First-principles data

As measured, Pd (Fm-3m) at ambient pressure has a volume of 14.71 Å³/atom (diffraction). When palladium (at 1.5 GPa) is calculated with r2SCAN meta-GGA, the cell volume per atom is 14.8 Å3/atom.

When MgPb₂S₂Se (Imm2) ((001) biaxial strain, ε = -1.5%) is calculated with PET-OMat-S (machine-learned potential), the cell volume per atom is 24.7 Å3/atom.

When Ge₅C₃ (P3m1) is calculated with GFN1-xTB (tight binding), the G_VRH is 19.54 GPa, the modulus of elasticity (Hill average) is 52.51 GPa, the C11 is 180.3 GPa, the C12 is 70.74 GPa, the C13 is 12.62 GPa and the C33 is 56.84 GPa.

When TaIr₂NiSi₄ (Pm) is calculated with PW91, the average DOS within approximately ±0.2 eV of the Fermi level is 0.428 states/eV per atom.

We ran HSE06@PBE on a sheet of PtSSe and found that its calculated band gap is 2.26 eV.

We ran AM05 on Cu2InAlO4 (P-3m1) (remark: doubtful) and found that its harmonic average of the effective mass of holes over crystal directions is 3.149 m₀.

When BaTiO3 (Pm-3m) is measured, the band gap is 3.41 eV (thermal gap from high-temperature equilibrium conductivity (above 600 C), conductivity minimum vs PO2). We ran HSE06 hybrid DFT on cubic barium metatitanate and found that its calculated smallest direct gap is 3.266 eV.

When anti-Ruddlesden-Popper Ca₄Sb₂O is calculated with PBE+D3, the harmonic average of the effective mass of holes over crystal directions is 0.267 m₀.

We ran rSCAN on Hf₂ZrTiN₄ (Cm) and found that its average DOS within approximately ±0.2 eV of the Fermi level is 0.347 states/eV per atom.

When chalcopyrite magnesium silicon diphosphide (I4̄2d) ((001) biaxial strain, ε = -1.5%) is calculated with DFT (PBE), the harmonic average of the effective mass of holes over crystal directions is 0.352 m₀, the strain-induced change in total energy is 2.468 meV atom⁻¹ and the mean in-plane stress (negative in compression) is -1.257 GPa.

When ZnSiCl₆ (R3̄) is calculated with MACE-MPA-0 (machine-learned potential), the cell volume per atom is 22.0 Å3/atom.

Experimentally, unstrained RuAl (Pm-3m) has a bulk modulus of 208 GPa. We ran DFT (PBE) on B2 ruthenium monoaluminide (Pm3̄m) (in the RuSi lattice) and found that its compression modulus is 272 GPa.